Computed values

Calculations on ordered Ga0.25Al0.75As0.5Sb0.5 (No. 156) with HSE yield a volume of 26.1 Å³/atom.
In experiments on unstrained BAs (F-43m), the volume is 13.63 Å³/atom (diffraction). With GFN1-xTB (tight binding), we obtain for cubic BAs (F-43m) (-0.8% uniaxial strain along [110]) a volume of 13.0 Å³/atom.
With PET-MAD-S 1.6 (machine-learned potential), we obtain for ordered In0.25Al0.75Sb0.5P0.5 (No. 156) (+1% uniaxial strain parallel to [1-100]) (remark: without LO-TO splitting) a highest zone-center phonon frequency of 426 cm-1.
Calculations on ordered In0.5Al0.25Ga0.25S (No. 5) with HSE yield a computed band gap of 0.86 eV.
Calculations on TaW3 (P4/mmm) with GGA-PBEsol yield a lowest optical phonon at the zone centre (negative if imaginary) of 147.2 cm⁻¹.
Calculations on HfGeO4 (No. 141) with DFT-LDA yield a lowest optical phonon at the zone centre (negative if imaginary) of 92.93 cm⁻¹.
With r²SCAN, we obtain for titanium tungsten molybdenum silicide (TiWMoSi6) (No. 42) a volume of 13.6 Å³/atom.
Calculations on MgFeGa intermetallic (No. 107) with PBEsol+SOC (remark: not the ground state) yield a net magnetic moment of 0.20 μB/atom.
Calculations on ordered NbAs0.25P0.75 (No. 5) with PET-OMat-S (machine-learned potential) yield a formation energy of -0.90 eV/atom.
With rVV10, we obtain for vanadium zinc selenide (VZnSe2) (No. 115) a volume of 23.0 Å³/atom.
With GGA-PBEsol, we obtain for calcium yttrium zinc germanide (CaYZn2Ge2) (No. 164) a volume of 20.4 Å³/atom.
With r²SCAN, we obtain for PtNi5 (P-6m2) (+1.5% biaxial strain in the (0001) plane) a density of states within about 0.2 eV of the Fermi level of 1.151 states/eV per atom and a spin polarisation near the Fermi level of -72.89 %.
With GGA-PBEsol, we obtain for ordered AlP0.4As0.4Sb0.2 (No. 119) (remark: doubtful) a mean electron effective mass of 0.42 m_e.
Calculations on MgHfPdIn intermetallic (No. 216) with GGA-PBEsol yield a formation energy of -0.38 eV/atom.
Calculations on Mg3BN3 (P4/mmm) with HSE yield a computed band gap of 1.36 eV.
With DD-RSH-CAM, we obtain for Al2B3N5 (No. 160) ((0001) in-plane biaxial strain of -2.25%) a computed smallest direct gap of 5.815 eV.
With DFT-LDA, we obtain for yttrium silver selenide (YAgSe2) (No. 10) a formation energy of -1.22 eV/atom.
Calculations on Ba3Au2Cd2As4 (P-3m1) with r²SCAN (remark: without LO-TO splitting) yield a highest zone-center phonon frequency of 169 cm-1.
With PBEsol0, we obtain for Cd2SeTe (R3m) a computed smallest direct gap of 1.558 eV.
With DFT-LDA, we obtain for V2Co3Ni (Cmmm) a volume of 10.5 Å³/atom.
Calculations on potassium niobium sulfide (KNbS2) (No. 194) with DFT-LDA (remark: doubtful: it includes the strain energy of another functional's geometry) yield a formation energy of -1.41 eV/atom.
Calculations on NaBC (No. 194) with HSEsol yield an onset of strong absorption (10 per μm) of 2.120 eV, a reflectance at 589 nm of 32.95 %, a refractive index at 589 nm of 3.649, an extinction coefficient at 589 nm of 0.397, a refractive index at 193 nm of 2.091 and an extinction coefficient at 193 nm of 0.270.
Calculations on platinum telluride (PtTe2) (No. 205) with PET-OMAD-S (machine-learned potential) yield a longitudinal speed of sound in a polycrystal of 3.405 km/s, a transverse speed of sound in a polycrystal of 1.299 km/s and an elastic Debye temperature of 152.3 K.
With vdW-DF-cx, we obtain for ordered HfSe2Br0.5Cl1.5 (No. 1) (remark: doubtful: it includes the strain energy of another functional's geometry) an energy of mixing from HfSe2Cl2 and HfSe2Br2 in the P-1 structure of 1.131 meV/atom.